Compound, Symmetry, Case, Method, Remark, Result, lab value
AgLa, R-3m, -, r²SCAN, -, a 5.398 angstrom; c-axis length 6.600 angstrom; crystal density 7.383 g/cm3; average nearest-neighbor distance ⟨dNN⟩ 3.300 angstrom; average distance from Ag to its 8 nearest neighbors 3.304 angstrom, -
Ag3Ir, P-6m2, -, GGA-PBE, -, N(E) within ~0.2 eV of EF 0.674 states/eV per atom; mean Fermi velocity ⟨vF⟩ 4.896 10⁵ m/s, -
F6PdRb2, Fm-3m, -, GGA-PBEsol, without LO-TO splitting, highest phonon wavenumber at q = 0 (without LO–TO splitting) 590 cm^-1, -
wurtzite AlN, P63mc, at 10 GPa, GGA-PBEsol, -, "min. optical phonon freq. at Γ (imag. as negative) 234.9 cm^-1; lattice thermal conductivity at 300 K, averaged over x, y and z 400.0 W/m·K; lattice thermal conductivity κ⊥ (normal to c) at 300 K 409.9 W/m·K; κL,c(300 K) 380.3 W/m·K; mean κ_lat of the monoisotopic crystal at T = 300 K 400.6 W/m·K", "AlN (P63mc) at ambient pressure: thermal conductivity 180 W/(m K) (ceramic, sintered), thermal conductivity 285 W/(m K) (295 K); AlN (wurtzite, P63mc) at ambient pressure: thermal conductivity 2.5 W/(cm K) (single crystal, 300 K)"